First-principles data

orthorhombic Mg2PdO4 (space group Cmmm, no. 65), Ir_Pd, 1 out of 4 by SevenNet-l3i5 (machine-learned potential) → substitution energy -0.92 eV
orthorhombic gadolinium sesquitelluride (space group Pnma, no. 62) by r²SCAN → magnetization M 2.80 μ_B/atom
hexagonal NbAu2 (space group P6/mmm, no. 191) by vdW-DF-cx → average DOS within approximately ±0.4 eV of the Fermi level 0.383 states/eV per atom
cubic RhZn7 (space group Fm-3m, no. 225), Ir_Rh, 1 out of 4 by PET-OMAD-S (machine-learned potential) → substitution energy 0.47 eV
tetragonal RbLiCl2 (space group P4/nmm, no. 129), neutral V_Rb, relative to the pure elements, supercell of 32 atoms by r²SCAN → defect formation enthalpy ΔHf 5.73 eV
beta-barium fluorozirconate(110) surface, t_film = 15.8 Å by PBEsol → surface formation energy 0.31 J m⁻²
rhombohedral Al2AsSb (space group R-3m, no. 166), Bi_Sb, 1 out of 13 by PBEsol → average DOS within approximately ±0.4 eV of the Fermi level 0.348 states/eV per atom
La2RhSi3 (space group P6/mmm), neutral Rh vacancy, 24-atom cell, from the pure elements by PBEsol → defect formation enthalpy ΔHf 2.18 eV
monoclinic TaPd2Au6(001) surface (space group C2/m, no. 12), t_film = 12.2 Å by MACE-MPA-0 (machine-learned potential) → surface formation energy 0.92 J m⁻²
orthorhombic In2SeS(110) surface (space group Pmn2_1, no. 31), t_film = 7.6 Å by optB86b-vdW (remark: doubtful: it includes the strain energy of another functional's geometry) → surface formation energy 0.58 J m⁻²
orthorhombic NaHgPO4 (space group Cmcm, no. 63), As_P, 1 out of 4 by PBEsol → substitution energy 3.90 eV
rhombohedral Co2AuSn4 (space group R-3m, no. 166) by MACE-MPA-0 (machine-learned potential) → bulk modulus 99 GPa
monoclinic Mg3Zn8Ga (space group Cm, no. 8), neutral B_i, relative to the pure elements, supercell of 36 atoms by PET-MAD-S 1.6 (machine-learned potential) → defect formation enthalpy ΔHf 1.57 eV
PtNiAl2, (110) slab, ≈8-Å-thick layer by HSEsol → vacuum work function 4.94 eV
tetragonal TaVMo6 (space group P4/mmm, no. 123), neutral vanadium on the molybdenum site (site 2 of 3), calculated in a cell of 32 atoms by HSE06 → average DOS within approximately ±0.4 eV of the Fermi level 0.423 states/eV per atom
cubic V4Co4Si3Ge (space group P-43m, no. 215) by SevenNet-l3i5 (machine-learned potential) → bulk modulus 209 GPa
tetragonal Pd5Se8 (space group I-4m2, no. 119) by r²SCAN → average DOS within approximately ±0.4 eV of the Fermi level 0.404 states/eV per atom
MgCu2P2O8 (space group P1) by LDA (remark: doubtful: the run may have ended in a false, metastable or unconverged electronic or spin state) → largest atomic spin magnetic moment 0.000 μ_B
MgCdSSe (space group P3m1), (11-20) surface, 4.2 Å film by HSE06 → surface formation energy 0.35 J m⁻²
L21 MnCo2Al by PBEsol+DMFT → maximum long-time d-shell magnetic moment in the paramagnetic phase 3.190 μ_B, maximum equal-time d-shell moment 3.422 μ_B
Zr9Mo4O3 (space group P63/mmc), F substituting for O, 1 in 6 by r²SCAN+SOC → average DOS within approximately ±0.4 eV of the Fermi level 0.642 states/eV per atom
orthorhombic HfTa2WSi2 (space group Fmm2, no. 42), neutral Si_Ta, calculated in a cell of 36 atoms by TM → average DOS within approximately ±0.4 eV of the Fermi level 0.582 states/eV per atom
tetragonal TiTa2(110) surface (space group I4/mmm, no. 139), t_film = 7.0 Å by r²SCAN → surface formation energy 2.32 J m⁻²
monoclinic Mg3Cd2HgS6 (space group Cm, no. 8), neutral V_Mg (site 2 of 3), calculated in a cell of 36 atoms by DD-RSH-CAM → total magnetization of the cell 2 μ_B, largest atomic spin magnetic moment 0.417 μ_B
orthorhombic SmVO3 (space group Pnma, no. 62) by PBEsol → atomic volume 11.0 Å3/atom; vs observed: SmVO3 (Pm-3m): volume 11.77 Å³/atom (diffraction)
rhombohedral La2PbSnO6 (space group R3, no. 146) by DD-RSH-CAM → computed Eg 4.42 eV
orthorhombic MgZn3O4(010) surface (space group Cmcm, no. 63), t_film = 7.8 Å by vdW-DF2 → ionization potential (IP) 5.31 eV
monoclinic PdIn (space group C2/m, no. 12), Hg_In (next to 5 In and 6 Pd), 1 out of 15 by LDA → average DOS within approximately ±0.4 eV of the Fermi level 0.377 states/eV per atom
V5Se4 (space group I4/m), Li substituting for V (12-fold site), 1 in 15 by PBEsol → substitution energy 0.85 eV
Fe2GeSi (space group P4/mmm), (110) surface, 3.9 Å film by r²SCAN → magnetization M 1.23 μ_B/atom
orthorhombic CoNi4Ag3 (space group Cmmm, no. 65) by HSE06 → computed Eg 0.00 eV
GeBi2Te4 (space group I-4m2) by PBEsol → atomic volume 32.4 Å3/atom; vs observed: GeBi2Te4 (R-3m): volume 29.61 Å³/atom (diffraction)